We ran HSE06 on ZnCd5SeS3Te2 (Cm) and found that its volume per atom is 28.1 Å3/atom.
We ran TM on tantalum monoboride (TaB) (Cmcm) and found that its volume per atom is 11.2 Å3/atom. In the lab, it shows a volume of 11.21 Å³/atom (diffraction).
We ran PBEsol on BiCdCs (P4/nmm) and found that its volume per atom is 37.5 Å3/atom.
When Sn2Cd2MgSe5 (R3m) is calculated with HSE06, the volume per atom is 24.2 Å3/atom.
We ran PBEsol on FeRh2In (R-3m) (+2% biaxial strain in the (0001) plane) (remark: not the ground state) and found that its volume per atom is 15.0 Å3/atom.
When ordered Mg0.25Cd0.75At2 (I-42m) is calculated with rVV10, the volume per atom is 43.9 Å3/atom.
We ran BEEF-vdW on AlZr2 (I4/mmm) and found that its volume per atom is 20.8 Å3/atom.
When La2SeF2Cl2 (R-3m) (-1.2% uniaxial strain along [1-100]) is calculated with LDA, the volume per atom is 21.3 Å3/atom.
We ran Stillinger-Weber (force field) on ordered Cd0.875Zn0.125Te (P3m1) and found that its volume per atom is 33.2 Å3/atom.
When rock-salt TiN (Fm-3m) (-2.4% biaxial strain in the (111) plane) is calculated with MEAM (force field), the volume per atom is 9.2 Å3/atom. When unstrained TiN (Fm-3m) is measured, the volume is 9.49 Å³/atom (diffraction).
We ran optB86b-vdW on YFrTe2 (P63/mmc) and found that its volume per atom is 39.3 Å3/atom.
When aluminium tantalate (AlTaO4) (Cmmm) is calculated with HSE06, the volume per atom is 10.3 Å3/atom. In experiments on AlTaO4 (C2/m), the volume is 11.73 Å³/atom (diffraction).
When carbon dioxide (CO2) (C2) is calculated with r2SCAN, the volume per atom is 9.1 Å3/atom. When CO2 (Pa-3) is measured, the volume is 14.82 Å³/atom (150 K, diffraction).
When Al5Ru3 (Cmm2) is calculated with PET-MAD-S 1.6 (machine-learned potential), the volume per atom is 14.0 Å3/atom.
When Si4CGe3 (Amm2) (at 6 GPa) is calculated with SevenNet-0 (machine-learned potential) (remark: doubtful: it relaxed to a cell whose proportions differ from the given one's by over 8%), the volume per atom is 17.4 Å3/atom.
We ran HISS on Ta2Al3 (C2/m) and found that its volume per atom is 16.3 Å3/atom.